First-principles data

Compound	Space group	Theory	Calculated E_g (direct) [eV]	Calculated band gap with SOC [eV]	Calculated smallest direct gap including spin–orbit coupling (SOC) [eV]	observed
rhombohedral Ba2BiNbO6	R-3, no. 148	hybrid DFT (HSE06)	3.18	2.74	2.77	Ba2BiNbO6 (double perovskite, R-3): smallest direct gap 3.24 eV (film, UV-vis transmission and reflection), band gap 2.8 eV (film, 300 K, UV-vis-NIR absorption)